Crystal & Space group & Functional & Result & experimental value \\
\hline
double perovskite Ba2ScTaO6 & Fm-3m & r2SCAN meta-GGA & energy liberated on incorporation of CO$_{2}$ 1.29 eV per molecule; CO$_{2}$ uptake by weight in the first reaction step 14.8 % & - \\
Lu$_{5}$YO$_{9}$ & No. 8 & r2SCAN meta-GGA & V/N 13 A^3/atom & - \\
PbO & No. 57 & DFT (PBE) & V/N 22 A^3/atom & volume = 19.22 Å³/atom (diffraction) \\
CsCaFeTe$_{3}$ & No. 63 & r2SCAN meta-GGA & maximum magnetic moment on an individual atom 3.53 Bohr magnetons; volume magnetization μ$_{0M}$ 0.00 T; min(E$_{non}$-FM) − E$_{FM}$ -167 meV per magnetic atom & - \\